## orthorhombic tungsten hemicarbide (space group Pnnm, No. 58)
PBEsol results
shear sound speed (polycrystalline): 3.265 km s⁻¹
Debye characteristic temperature from elastic data: 469.4 K
expt.: W2C (phase not stated): Debye temperature = 330 K

## CdI2-type hafnium(IV) selenide, biaxial ε∥ = +0.5%, (0001) plane
vdW-DF2 results
remark: without LO-TO splitting
highest optical phonon frequency at Γ: 194 1/cm

## trigonal Al4TeSeS2 (space group P3m1, No. 156)
PBE+D3(BJ) results
remark: without LO-TO splitting
highest optical phonon frequency at Γ: 468 1/cm

## orthorhombic Na5LiS6 (space group Amm2, No. 38)
PET-MAD-S 1.6 (machine-learned potential) results
formation enthalpy: -1.02 eV atom⁻¹

## Pb2ZrRuO6 (space group P4/mmm)
SevenNet-0 (machine-learned potential) results
remark: without LO-TO splitting
highest optical phonon frequency at Γ: 636 1/cm

## O3-NaVS2 (space group R-3m)
PBEsol results
remark: not the ground state
mean atomic volume: 17.5 Å³/atom
expt.: NaVS2 (R3m): volume = 16.98 Å³/atom (diffraction)

## trigonal TiCoNiSi6 (space group P3m1, No. 156), +1% [1-100] uniaxial strain
r2SCAN results
remark: doubtful: the average over energy may be far from the value at the Fermi level itself, and can even change the other way
N(E) within ~0.2 eV of EF: 0.228 states/eV per atom

## tetragonal lead zirconate titanate 50/50 (space group I4/m, No. 87), biaxial ε∥ = +3%, (001) plane
LDA results
hole conductivity effective mass (directional harmonic mean): 0.582 m_0
strain-induced change in total energy: 20.57 meV/atom
average of the two in-plane principal stresses (tension taken as positive): 8.669 GPa

## Ti3Mn3InBi (space group Amm2)
LDA results
remark: doubtful: it includes the strain energy of another functional's geometry
formation enthalpy: 0.10 eV atom⁻¹

## orthorhombic TlGaSeTe (space group Fmmm, No. 69), -0.8% [100] uniaxial strain
HSE06@PBE results
calculated Eg (direct): 0.625 eV

## cubic elemental manganese (space group Im-3m, No. 229)
optB86b-vdW results
remark: not the ground state
mean atomic volume: 10.6 Å³/atom
expt.: Mn (I-43m): volume = 12.21 Å³/atom (298 K, diffraction)

## hexagonal carbon dioxide (space group P6222, No. 180)
HSE06@PBE results
calculated band gap: 8.64 eV

## trigonal YbSiCO (space group P3m1, No. 156)
PBEsol results
N(E) within ~0.2 eV of EF: 0.785 states/eV per atom

## GeNBr, two-dimensional crystal, lattice fixed to that of SnNBr
HSE06@PBE results
calculated Eg (direct): 1.743 eV

## SnBi (space group I-4m2), +3.6% biaxial strain in the (100) plane
PBE results
mean atomic volume: 31.6 Å³/atom

## tetragonal ordered Cd0.5Hg0.5Te (space group P-4m2, No. 115), +2% [100] uniaxial strain
PW91 results
remark: without LO-TO splitting
highest optical phonon frequency at Γ: 135 1/cm

## trigonal Y2CdSe4 (space group P3m1, No. 156), at a pressure of 1.5 GPa
HSE06 results
calculated Eg (direct): 1.125 eV

## tetragonal KLaTi2O6 (space group P4/mmm, No. 123), biaxial ε∥ = +2%, (001) plane
LDA results
ε⊥ (normal to the (001) plane): -1.389 %

## MoSeTe, sheet, -0.75% uniaxial strain in its plane, at right angles to a shortest lattice vector
PBE results
remark: without LO-TO splitting
highest optical phonon frequency at Γ: 316 1/cm

## orthorhombic MnCoNi2 (space group Pmm2, No. 25), biaxial ε∥ = -4.5%, (001) plane
AM05 results
N(E) within ~0.4 eV of EF: 1.304 states/eV per atom
spin polarisation near the Fermi level: 23.35 %
largest local spin magnetic moment μ_spin: 2.620 Bohr magnetons

## LaBiFe2O6 (space group P4/mmm)
PBEsol results
total magnetic moment per atom: 0.56 μB per atom

## tetragonal BaSrRuO4 (space group I4mm, No. 107), biaxial ε∥ = -1.5%, (001) plane
PBE results
mean atomic volume: 14.5 Å³/atom

## orthorhombic SnGe2C3 (space group Imm2, No. 44)
PBEsol results
remark: doubtful
electron effective mass: 0.32 m_0

## trigonal ordered InSe0.5S0.5 (space group P-3m1, No. 164)
PET-MAD-S 1.6+D3(BJ) (machine-learned potential) results
remark: without LO-TO splitting
highest optical phonon frequency at Γ: 289 1/cm

## monoclinic ordered Mg0.75Hg0.25Se (space group Pm, No. 6)
PBEsol results
formation enthalpy: -0.95 eV atom⁻¹

## monoclinic TiTa2NbC4 (space group Cm, No. 8), biaxial ε∥ = +3%, (010) plane
PBE results
N(E) within ~0.2 eV of EF: 0.330 states/eV per atom
strain-induced change in total energy: 37.81 meV/atom
average of the two in-plane principal stresses (tension taken as positive): 17.40 GPa

## vacancy-ordered double perovskite dicesium tin hexaiodide, +2% [001] uniaxial strain, lateral dimensions fixed
r2SCAN results
remark: without LO-TO splitting
highest optical phonon frequency at Γ: 158 1/cm

## tetragonal Au2MgGeS4 (space group I-42m, No. 121)
MACE-MPA-0 (machine-learned potential) results
mean atomic volume: 22.6 Å³/atom

## cubic tungsten mononitride (space group F-43m, No. 216)
PBEsol results
remark: doubtful
mean carrier speed at the Fermi energy: 4.728 10⁵ m/s

## tetragonal Bi2Pd (space group I4/mmm, No. 139)
r2SCAN+rVV10 results
N(E) within ~0.2 eV of EF: 0.396 states/eV per atom
mean carrier speed at the Fermi energy: 8.848 10⁵ m/s

## hexagonal europium digermanide (space group P6/mmm, No. 191)
LDA results
mean carrier speed at the Fermi energy: 3.227 10⁵ m/s
largest local spin magnetic moment μ_spin: 6.492 Bohr magnetons

## orthorhombic In3AsSb2 (space group Imm2, No. 44), +1.5% [100] uniaxial strain
MACE-MPA-0 (machine-learned potential) results
remark: without LO-TO splitting
highest optical phonon frequency at Γ: 197 1/cm